Highest zone-center phonon (calculated without LO-TO splitting): theory against experiment

vacancy-ordered double perovskite Rb2TeCl6 (Fm-3m)
- expt.: 300 cm⁻¹ (powder, Raman)
- calculated, DFT-PBEsol: 287.9 cm⁻¹
- calculated, r2SCAN+rVV10: 297 cm⁻¹
- calculated, DFT-r2SCAN: 291.8 cm⁻¹
- calculated, DFT (LDA): 295.3 cm⁻¹
- calculated, DFT-PBE: 276.7 cm⁻¹

reidite (ZrSiO4)
- expt.: 887 cm⁻¹ (298 K, Raman)
- calculated, DFT-HSE06: 895.9 cm⁻¹
- calculated, rigid-ion Morse (force field): 919.5 cm⁻¹
- calculated, DFT-r2SCAN: 890 cm⁻¹
- calculated, DFT (LDA): 891 cm⁻¹
- calculated, DFT-PBEsol: 874.5 cm⁻¹

Rb2SnCl6 (Fm-3m)
- expt.: 318 cm⁻¹ (at room temperature, by Raman spectroscopy, on small crystals)
- expt.: 318.2 cm⁻¹ (single crystal, 295 K, Raman)
- calculated, r2SCAN+rVV10: 315 cm⁻¹

RbCoCl3 (P63/mmc)
- expt.: 272.6 cm⁻¹ (hexagonal perovskite, single crystal, 11 K, polarized Raman scattering)
- calculated, r2SCAN+U+rVV10: 288 cm⁻¹

scheelite-type RbIO4
- expt.: 853.3 cm⁻¹ (powder, 293 K, Raman)
- calculated, DFT-PBE: 809.9 cm⁻¹
- calculated, DFT-r2SCAN: 859 cm⁻¹

BaCd2P2 (P-3m1)
- expt.: 262 cm⁻¹ (powder, Raman)
- calculated, PET-OMat-S (machine-learned potential): 244.6 cm⁻¹
- calculated, DFT-PBE: 244.1 cm⁻¹
- calculated, r2SCAN+rVV10: 263 cm⁻¹
- calculated, DFT-PBEsol: 256.9 cm⁻¹
- calculated, DFT-r2SCAN: 258.3 cm⁻¹

black P (Cmce)
- expt.: 467 cm⁻¹ (orthorhombic A17 black phosphorus, Raman)
- calculated, rVV10: 452.1 cm⁻¹
- calculated, HSE06+D3(BJ): 494.3 cm⁻¹
- calculated, optPBE-vdW: 450.6 cm⁻¹
- calculated, DFT (LDA): 456.2 cm⁻¹
- calculated, r2SCAN+rVV10: 477 cm⁻¹

PtO (P42/mmc)
- expt.: 657 cm⁻¹ (B1g, highest of Raman-active modes only, Raman scattering)
- calculated, DFT-r2SCAN: 640.9 cm⁻¹
- calculated, AM05: 636.2 cm⁻¹
- calculated, DFT-PBEsol: 634.1 cm⁻¹
- calculated, PET-OMAD-S (machine-learned potential): 632.2 cm⁻¹
- calculated, PET-MAD-S 1.6+D3(BJ) (machine-learned potential): 691.3 cm⁻¹